First-principles data

| Compound | Space group | System | Functional | Remark | Calculated band gap E_g [eV] | observed |
|---|---|---|---|---|---|---|
| Ti2In5 | P4/mbm | (100) surface, 9.9 Å film | LDA | - | 0.00 | bulk Ti2In5 (P4/mbm): band gap = 0 eV (metallic, no gap) |
| Ca₂PdH₄(100) slab | I4/mmm | film thickness 7.0 Å | vdW-DF-cx | doubtful: the gap is so narrow that the bands may be crossed or inverted | 0.09 | - |
| BeGeN₂(010) slab | Pna2₁ | film thickness 14.8 Å | HSE06 | - | 4.03 | bulk BeGeN2 (Pmc21): band gap = 4.9 eV (powder, diffuse reflectance) |
| V₄Ru₄Ni₅(100) slab | I4/m | film thickness 9.2 Å | HSE06 | - | 0.00 | - |